Simulation summary

Ir1 Mo1 O5 in No. 38, (001) plane strained biaxially by -1.6%
functional: DFT-PBEsol
volume: 12.6 A^3/atom

SnHgSeTe in Pm
functional: DFT (LDA)
volume: 26.6 A^3/atom

Mg2 Pd1 Zn1 in No. 123, under uniaxial strain of +0.5% in the [001] direction
functional: DFT-PBEsol
volume: 16.3 A^3/atom

Ba2 Co1 Hg1 O4 in No. 123, under uniaxial strain of -0.75% in the [100] direction
functional: DFT-PBEsol
volume: 17.4 A^3/atom

Ge3 Si2 Sn1 in No. 156
functional: PET-OMat-S (machine-learned potential)
volume: 24.4 A^3/atom

Cd4 Hg2 S1 Se5 in No. 156, under uniaxial strain of -1% in the [0001] direction
functional: Stillinger-Weber (force field)
volume: 27.2 A^3/atom

Al5 Ti3 in No. 47
functional: PET-OMAD-S (machine-learned potential)
volume: 15.6 A^3/atom

Cd1 P1 Se3 in No. 148, (0001) plane strained biaxially by -2%
functional: r2SCAN+D3(BJ)
volume: 24.0 A^3/atom

Ge1 Hf3 O8 in No. 215
functional: DFT (LDA)
volume: 10.3 A^3/atom

Cd2 Mg2 Se1 Te3 in No. 42, (001) plane strained biaxially by +0.8%
functional: DFT-PBEsol
volume: 32.1 A^3/atom

Al1 La1 N4 Sc2 in No. 119
functional: PET-MAD-S 1.6 (machine-learned potential)
volume: 12.8 A^3/atom

Ag2 In1 Te4 Y1 in No. 82
functional: DFT-r2SCAN
volume: 35.6 A^3/atom

beta-silicon nitride, (11-20) plane strained biaxially by +1%
functional: DFT-PBEsol
volume: 10.6 A^3/atom
expt.: unstrained Si3N4 (P63/m): volume 10.40 Å³/atom (295 K, diffraction)

Ga2 K1 Na1 Te4 in No. 97
functional: DFT-r2SCAN
volume: 30.9 A^3/atom

Os1 S1 Sb1 in No. 14
functional: optB88-vdW
volume: 19.4 A^3/atom

LaTeCl in P4/nmm
functional: SCAN
volume: 28.7 A^3/atom

O8 Si3 Ti1 in No. 71
functional: SevenNet-l3i5+D3(BJ) (machine-learned potential)
volume: 8.5 A^3/atom

Mo2 N4 Nb1 Ti1 in No. 8, under an applied pressure of 4.5 GPa
functional: DFT-r2SCAN
volume: 10.0 A^3/atom

Mg6S3Se2Te in Cm
functional: PET-OMAD-S (machine-learned potential)
volume: 25.3 A^3/atom

tantalum monocarbide in No. 160
functional: DFT-PBE
volume: 14.1 A^3/atom
expt.: TaC (Fm-3m): volume 11.04 Å³/atom (diffraction)

Pt1 Sn4 Te10 in No. 164, under an applied pressure of 4 GPa
functional: rev-vdW-DF2
volume: 27.9 A^3/atom

titania(B) in No. 12
functional: SevenNet-l3i5 (machine-learned potential)
volume: 12.2 A^3/atom
expt.: TiO2 (P42/mnm): volume 10.38 Å³/atom (diffraction)

Ga1 In3 Se4 in No. 121
functional: DFT-PBE
volume: 28.7 A^3/atom

In1 O4 Pd1 Y1 in No. 107
functional: MACE-MPA-0 (machine-learned potential)
volume: 12.9 A^3/atom